Calculated properties

Q: What does r2SCAN+SOC give for a (100)-oriented ordered Ta0.875Nb0.125 surface (I4/mmm) (t_film = 4.6 Å)?
A: The electronic density of states near the Fermi level (within about 0.2 eV) is 1.431 states/eV per atom.

Task: estimate the r2SCAN+D3(BJ) result for the (001) surface of CV2 (Pbcn) (10.0 Å film).
Answer: surface formation energy 3.86 J/m2

In experiments on Li2ZnGeS4 (Pc), the volume is 19.84 Å³/atom (296 K, diffraction).
Q: What does DFT (PBEsol) give for Li2ZnGeS4 (C2)?
A: The mean atomic volume is 19.7 Å³ per atom.

Q: What does DFT (r2SCAN) give for TaW7 intermetallic (P-4m2)?
A: The a-axis length is 5.077 Å and the unit cell dimension c is 5.077 Å.

Task: estimate the hybrid DFT (HSE06) result for Pt substituting for Ag (next to 3 Ga and 6 Sc) in ScAgGa (P31m) (1 in 9).
Answer: substitutional energy -2.82 eV

Q: What does rVV10 give for a sheet of MnAs2F12 (P-1) (2 layers)?
A: The magnetic moment per atom is 0.33 μB per atom.

Task: estimate the hybrid DFT (HSE06) result for a (11-20) slab of ScAuIn intermetallic (P-6m2) (t_film = 9.3 Å).
Answer: electronic density of states near the Fermi level (within about 0.2 eV) 0.632 states/eV per atom

Task: estimate the rev-vdW-DF2 result for D022 Pd3In.
Answer: electronic density of states near the Fermi level (within about 0.4 eV) 0.589 states/eV per atom

Task: estimate the hybrid DFT (HSE06) result for the lithium manganese telluride Li2Mn3Te4 (Cm).
Answer: magnetic moment per atom 1.67 μB per atom

Q: What does MACE-MPA-0+D3(BJ) (machine-learned potential) give for CuAsSe2 (Pnma)?
A: The lowest optical phonon frequency at Γ (imaginary shown as negative) is 23.39 cm^-1.

Task: estimate the hybrid DFT (HSE06) result for ordered In0.2Al0.8Sb (I-4m2).
Answer: mean atomic volume 30.4 Å³ per atom

Q: What does PBEsol+SOC give for a (001)-oriented slab of CeSbTe (thickness ≈ 9 Å, Se substituted for the outermost Te)?
A: The electronic density of states near the Fermi level (within about 0.2 eV) is 2.941 states/eV per atom, the largest local magnetic moment (spin contribution) is 0.608 μB and the largest magnitude of the atomic orbital moment μ_L is 0.931 μB.